First-principles data

When tetragonal O3PbTi (P4mm) (at 8 GPa) is calculated with MACE-MPA-0+D3(BJ) (machine-learned potential), the cell volume per atom is 12 Å3/atom. In experiments on O3PbTi (P4mm) at ambient pressure, the volume is 12.63 Å³/atom (diffraction).
We ran PBEsol on tetragonal Ba2CuHgO4 (P4/mmm) (+3% biaxial strain in the (001) plane) and found that its cell volume per atom is 18 Å3/atom.
When HfGeSi2O8 (Pmm2) is calculated with r²SCAN+rVV10, the cell volume per atom is 10 Å3/atom.
When rhombohedral S2Se3Sn5 (R-3m) (-1% uniaxial strain along [100]) is calculated with PBE, the cell volume per atom is 27 Å3/atom.
We ran PET-OMat-S (machine-learned potential) on MnFePtPd9 (P3m1) and found that its cell volume per atom is 15 Å3/atom.
When monoclinic Co2NiPd (P2_1/m) is calculated with PET-OMat-S (machine-learned potential), the cell volume per atom is 12 Å3/atom.
When KLaTi2O6 (Fm-3m) is calculated with PBEsol, the cell volume per atom is 12 Å3/atom.
When orthorhombic CuRh (Pmma) is calculated with PET-OMat-S (machine-learned potential), the cell volume per atom is 13 Å3/atom.
When triclinic H2O3Se (P1) (at 6 GPa) is calculated with PBEsol+D3(BJ), the cell volume per atom is 8 Å3/atom.
When orthorhombic CoGe (Pnma) is calculated with PBEsol, the cell volume per atom is 13 Å3/atom.
When monoclinic AlAs6Ga6Sb (Cm) (-1.6% biaxial strain in the (001) plane) is calculated with PET-OMat-S (machine-learned potential), the cell volume per atom is 24 Å3/atom.
When RhCo (R-3m) (at 8 GPa) is calculated with PET-OMat-S (machine-learned potential), the cell volume per atom is 12 Å3/atom.
We ran PBEsol on tetragonal NbO4Sc (P-4m2) and found that its cell volume per atom is 10 Å3/atom.
When cubic CdIn4O8Zn (F-43m) (-0.75% uniaxial strain along [001]) is calculated with PBE, the cell volume per atom is 14 Å3/atom.
We ran PBE on monoclinic B2Na4O5 (C2/c) (+1% biaxial strain in the (100) plane) and found that its cell volume per atom is 12 Å3/atom. Measurements on unstrained B2Na4O5 (C2/c) find a volume of 11.42 Å³/atom (diffraction).
When delta-NTa (Fm-3m) is calculated with r2SCAN, the cell volume per atom is 11 Å3/atom. When NTa (P6/mmm) is measured, the volume is 11.28 Å³/atom (diffraction).
When rhombohedral CoNiPt2Si2 (R-3m) is calculated with LDA, the cell volume per atom is 14 Å3/atom.
When Tl2HI (P4/mmm) (at 1 GPa) is calculated with MACE-MPA-0 (machine-learned potential), the cell volume per atom is 29 Å3/atom.
When MgZn4O5 (R3m) (+1% biaxial strain in the (0001) plane) is calculated with PBEsol, the cell volume per atom is 12 Å3/atom.
When monoclinic Ge2IrNi3Si2 (Pm) is calculated with revPBE, the cell volume per atom is 14 Å3/atom.
When monoclinic AgAu4 (C2/m) (+1.5% uniaxial strain along [010]) is calculated with PBEsol, the cell volume per atom is 17 Å3/atom.
When rhombohedral FeTe2Zn (R3m) is calculated with PBEsol (remark: not the ground state), the cell volume per atom is 27 Å3/atom.
When orthorhombic AsO4P (Pnma) (-2% biaxial strain in the (100) plane) is calculated with LDA, the cell volume per atom is 11 Å3/atom. As measured, unstrained AsO4P (Pnma) has a volume of 12.71 Å³/atom (diffraction).
When trigonal CdMgTe2 (P3m1) (-0.75% biaxial strain in the (0001) plane) is calculated with PBEsol, the cell volume per atom is 34 Å3/atom.
We ran PET-MAD-S 1.6 (machine-learned potential) on rhombohedral Ga3In2N5 (R3m) and found that its cell volume per atom is 13 Å3/atom.
We ran PET-MAD-S 1.6 (machine-learned potential) on hexagonal MoSb2W (P-6m2) (-0.8% biaxial strain in the (10-10) plane) and found that its cell volume per atom is 20 Å3/atom.
We ran LDA on orthorhombic Ge2O8SiW (Immm) and found that its cell volume per atom is 10 Å3/atom.
We ran PET-OMAD-S (machine-learned potential) on rhombohedral CaO24P6Ti4 (R-3) and found that its cell volume per atom is 13 Å3/atom.
We ran Tersoff (force field) on GeSi7 (Amm2) (at 6 GPa) and found that its cell volume per atom is 19 Å3/atom.
When tetragonal FeMnNi6 (P4/mmm) (+1.5% biaxial strain in the (001) plane) is calculated with MEAM (force field), the cell volume per atom is 11 Å3/atom.
When monoclinic BrIn4SSe2 (Cm) is calculated with MACE-MPA-0 (machine-learned potential), the cell volume per atom is 31 Å3/atom.
When orthorhombic CoNi4Si10 (Immm) is calculated with r2SCAN, the cell volume per atom is 13 Å3/atom.